Compound  Symmetry  Case  Method  Calculated band gap [eV]  lab value
SrFe₂Se₄  #87  -  PBEsol+DMFT  0.0  -
CI4  I-42m  +1.6% uniaxial strain along [110]  LDA  0.5  -
Ag₄Au₄Al  #8  biaxial ε∥ = +2%, (001) plane  HSE06  0.0  -
ScBiS₃  #161  biaxial ε∥ = +2%, (0001) plane  r²SCAN  2.0  -
Cd₂AlBiO₆  #146  -  GW (G₀W₀@r2SCAN)  2.0  -
C40 titanium disilicide  -  +1% [11̄00] uniaxial strain  HSE06  0.0  unstrained TiSi2 (Fddd): band gap 0 eV (a metal, no gap)
CaH2S2  P-3m1  -  LDA  3.1  -
Ag₂HfBr₅I  #107  -  SCAN  2.0  -
ZrCd₂Sb  #119  -  MS-PBEl  0.0  -
La2InGaC2O2  P3m1  -  HSE06  2.3  -
C₄H₁₁NO₂Te  #31  pressure: 1.5 GPa  r2SCAN+D3(BJ)  3.0  -
Na₄SrTe₂F₂  #123  -  r2SCAN+D3(BJ)  0.9  -
AuAlSe₂  #122  fixed AgAlSe₂ cell  HSEsol  1.0  -
Pd₃Ni₃Ag₂AuSn₆  #146  biaxial ε∥ = +2%, (101̄0) plane  HSEsol  0.0  -
Y₄Hf₃Zr₃O₁₈  #8  pressure: 5 GPa  HSE06  4.5  -
PbTiP₂O₈  #12  -  r2SCAN+rVV10  3.0  -